Computed values

| compound | space group | experiment | method | remark | result |
|---|---|---|---|---|---|
| CdInAlSe$_{4}$ | I$\bar{4}$ | - | WC | doubtful: it includes the strain energy of another functional's geometry | ΔE$_{f}$ -0.65 eV per atom |
| monoclinic zirconium oxide | P2$_{1}$/c | a = 5.147, b = 5.204, c = 5.313 Å (X-ray powder diffraction, on the paper's own axes), density 5.65 g/cm³ (monoclinic) | r²SCAN | - | lattice parameter a 5.156 angstrom; unit cell dimension b 5.229 angstrom; unit-cell edge length c 5.332 angstrom; ρ 5.770 g cm⁻³; ⟨d$_{NN}$⟩ 2.089 angstrom; β (conventional cell) 99.38 ° |